First-principles data

| Formula | Space group | Functional | Remark | Formation energy from the elements [eV/atom] | experiment |
|---|---|---|---|---|---|
| LaCu3 | R-3m | r²SCAN+SOC | - | -0.15 | - |
| ordered Ba0.25Sr1.75Au | P3m1 | r²SCAN | - | -0.55 | - |
| Ti2Ni2InBi | I-42d | r²SCAN+rVV10 | - | -0.38 | - |
| HfNi6Sn | P-6m2 | GGA-PBEsol | - | -0.34 | - |
| Ti3MoAl4 | C2 | HSE | doubtful: it includes the strain energy of another functional's geometry | -0.32 | - |
| NiAu2Sn2 | P-6m2 | RPA@r²SCAN | - | -0.11 | - |
| RuNiCu | I4mm | GGA-PBEsol | - | 0.18 | - |
| HgPbO3 | R3c | LDA | - | -1.08 | - |
| NaTaO3 | Cmmm | HSE | - | -2.66 | NaTaO3 (orthorhombic perovskite, Pnma): formation enthalpy -1378 kJ/mol (powder, 298 K, oxide melt solution calorimetry with thermochemical cycle) |
| Pb5SnSe6 | P-3m1 | r²SCAN | - | -0.63 | - |
| GaAlSeS | P3m1 | LDA | - | -0.77 | - |
| YPt6Sb | P4/mmm | GGA-PBEsol | - | -0.57 | - |
| ordered AlP0.25Sb0.75 | R3m | rMS-RPBEl | doubtful: it includes the strain energy of another functional's geometry | -0.23 | - |
| Ti2TaGe6 | C222 | r²SCAN-L | - | -0.27 | - |
| LaAuPdIn | R3m | r²SCAN | - | -0.79 | - |
| BaSrIr2Ge6 | Amm2 | MACE-MPA-0 (machine-learned potential) | - | -0.51 | - |
| Cs2CaCd2Te4 | C2/m | GGA-PBEsol | - | -0.97 | - |
| HfVSi | P4/nmm | GGA-PBEsol | - | -0.78 | - |
| ScZrSnC | P6_3mc | r²SCAN | - | -0.89 | - |
| Ti2In | P63/mmc | rMS-RPBEl | - | -0.17 | - |
| Rb3HCl2 | P-3m1 | RPA@r²SCAN | - | -1.58 | - |
| IrNi4Zn5 | P4/mmm | MACE-MPA-0 (machine-learned potential) | - | -0.23 | - |
| BaSrIn | F-43m | HSE | - | -0.25 | - |
| Pb2Sn2SeSTe2 | Pm | vdW-DF-cx | - | -0.45 | - |